[PW91] sphalerite-type cadmium(II) telluride, +1.2% (001) biaxial strain: effective mass of electrons = 0.06 mₑ; vs observed: unstrained CdTe (zincblende, F-43m): electron mass = 0.1 m_e (300 K)
[PBE+D3(BJ)] orthorhombic silicon(IV) sulfide (Ibam, No. 72), ε_[100] = +3.6%, uniaxial: Hill shear modulus = 8.13 GPa, E_Hill = 20.95 GPa, energy difference ΔE with respect to the unstrained lattice = 0.420 meV atom⁻¹, uniaxial stress (+ tensile, − compressive) = 0.206 GPa, Poisson's ratio νH in the Hill approximation = 0.288
[GGA-PBEsol] lanthanum ruthenium phosphide (LaRu₂P₂) (I4/mmm, No. 139): formation energy per atom = -1.09 eV per atom
[GGA-PBEsol] rock-salt stannous selenide (Fm3̄m, No. 225) (remark: without LO-TO splitting): highest optical phonon frequency at Γ = 37 cm-1
[GGA-PBEsol] MgO (Fm-3m), +2% biaxial strain in the (110) plane: mean atomic volume = 9.6 Å³ per atom; vs observed: unstrained MgO (Fm-3m): volume = 9.34 Å³/atom (296 K, diffraction)
[GGA-PBEsol] AlBN2 (P-4m2), -1% biaxial strain in the (110) plane: Poisson's ratio νH in the Hill approximation = 0.234, polycrystalline longitudinal sound velocity = 12.31 km s⁻¹, S-wave velocity of the polycrystalline material = 7.253 km s⁻¹, Debye characteristic temperature from elastic data = 1198 K
[GGA-PBEsol] lutetium nickel antimonide (LuNiSb) (F4̄3m, No. 216), using the TiNiSb cell parameters: mean nearest-neighbour (NN) spacing = 2.543 Å, mean Lu-site bond distance (CN = 4) = 2.543 Å
[HSE06@PBE] cubic trilithium bismuthide: calculated min. direct gap = 1.657 eV
[TPSS] cubic mercury difluoride: harmonic average of the effective mass of holes over crystal directions = 2.522 mₑ
[GGA-PBEsol] Nb-Cu compound NbCu (P6₃/mmc, No. 194): formation energy per atom = 0.60 eV per atom
[AM05] Ti-Os compound TiOs (Pm3̄m, No. 221), using the HfOs cell parameters: B0 = 129 GPa
[GGA-PBEsol] niobium(III) nitride (I4₁md, No. 109): elastic stiffness coefficient c33 = 654.4 GPa, elastic stiffness coefficient c44 = 227.8 GPa, Poisson's ratio νH in the Hill approximation = 0.204, polycrystalline longitudinal sound velocity = 8.981 km s⁻¹, S-wave velocity of the polycrystalline material = 5.475 km s⁻¹, Debye characteristic temperature from elastic data = 818.3 K; vs observed: NbN (hexagonal epsilon-NbN, P63/mmc): Poisson's ratio = 0.272 (ceramic, 300 K, ultrasonic interferometry), longitudinal speed of sound = 8.77 km/s (ceramic, 300 K, ultrasonic interferometry), transverse speed of sound = 4.91 km/s (ceramic, 300 K, ultrasonic interferometry); NbN (phase not stated): Debye temperature = 309 K
[PET-OMAD-S (machine-learned potential)] CsCl-type PdSc: Poisson's ratio νH in the Hill approximation = 0.354, polycrystalline longitudinal sound velocity = 4.731 km s⁻¹, S-wave velocity of the polycrystalline material = 2.247 km s⁻¹, Debye characteristic temperature from elastic data = 290.5 K; vs observed: Debye temperature = 310 K (CsCl type, calorimetric, extrapolated to 0 K)
[LDA] B2 FeTi: mean atomic volume = 12.0 Å³ per atom; vs observed: volume = 13.18 Å³/atom (diffraction)
[optB88-vdW] inverse perovskite InLa₃N: mean density of states in a window of roughly ±0.4 eV centred on EF = 0.527 states/eV per atom
[PBEsol+D3] zinc-blende AlP (F-43m), at 8 GPa: mean atomic volume = 18.8 Å³ per atom
[PET-OMat-S+D3(BJ) (machine-learned potential)] scandium indium nitride (ScInN₂) (P3m1, No. 156): elastic stiffness coefficient c44 = 48.07 GPa, Poisson's ratio νH in the Hill approximation = 0.342, polycrystalline longitudinal sound velocity = 6.150 km s⁻¹, S-wave velocity of the polycrystalline material = 3.014 km s⁻¹, Debye characteristic temperature from elastic data = 409.3 K
[GGA-PBE] hcp scandium: mean atomic volume = 24.7 Å³ per atom; vs observed: volume = 24.81 Å³/atom (diffraction)
[r²SCAN] zinc-blende gallium monophosphide: harmonic average of the effective mass of holes over crystal directions = 0.224 mₑ; vs observed: hole mass = 0.5 m_e (mean value)
[LDA] Zr-Ag-Zn compound ZrAg₂Zn (Fm3̄m, No. 225) (remark: without LO-TO splitting): highest optical phonon frequency at Γ = 190 cm-1
[GGA-PBEsol] rock-salt lanthanum monophosphide, external pressure of 4 GPa: mean atomic volume = 25.5 Å³ per atom; vs observed: LaP (Fm-3m) at ambient pressure: volume = 27.18 Å³/atom (diffraction)
[GGA-PBE] sodium mercury oxide (Na₂HgO₂) (I4/mmm, No. 139): mean atomic volume = 16.2 Å³ per atom; vs observed: volume = 15.49 Å³/atom (diffraction)
[PET-OMAD-S (machine-learned potential)] B2 CuSc (Pm3̄m, No. 221): polycrystalline longitudinal sound velocity = 5.152 km s⁻¹, S-wave velocity of the polycrystalline material = 2.734 km s⁻¹, Debye characteristic temperature from elastic data = 357.0 K
[PET-OMAD-S (machine-learned potential)] thallium yttrium telluride (TlYTe₂) (R3̄m, No. 166): elastic stiffness coefficient c44 = 27.87 GPa, Poisson's ratio νH in the Hill approximation = 0.259, polycrystalline longitudinal sound velocity = 3.000 km s⁻¹, S-wave velocity of the polycrystalline material = 1.710 km s⁻¹, Debye characteristic temperature from elastic data = 176.6 K